DFT results

Compound; Space group; experiment; Method; Average volume per atom [A^3/atom]
Ag3Cd; P63/mmc; -; PBEsol; 17.3
PbSb2O6; P-31m; volume = 14.49 Å³/atom (diffraction); LAK; 15.0
Si; -; volume = 20.02 Å³/atom (298 K, diffraction); PBE; 20.4
MgScGaC2; P-4m2; -; rSCAN; 14.5
Cu4Al3; R-3m; -; MACE-MPA-0 (machine-learned potential); 13.8
ilmenite-type LiNbO3; R-3; volume = 11.26 Å³/atom (diffraction); SevenNet-0 (machine-learned potential); 11.7
AgCu2AuSn2; I4mm; -; PBEsol; 17.8
Hf3C2N; Immm; -; PBE; 12.3
PdNiSi2; Pmn21; -; r2SCAN; 13.4
rock-salt NbC; -; volume = 11.16 Å³/atom (diffraction); PET-MAD-S 1.6 (machine-learned potential); 11.4
ordered Mg0.5Zn0.5O; Pmc21; -; MACE-MPA-0+D3(BJ) (machine-learned potential); 12.0
ordered In0.5Ga0.25Al0.25As0.25P0.75; Pmm2; -; PET-OMat-S (machine-learned potential); 24.2
cubic perovskite CsSnI3; -; CsSnI3 (Pnma): volume = 43.59 Å³/atom (300 K, diffraction); r2SCAN; 48.7
HgTeWO6; P-421m; -; PBE; 15.2
ordered InAl0.5Ga0.5O3; R3; -; PBE; 11.0
In2PBr; Pmn21; -; LDA; 28.1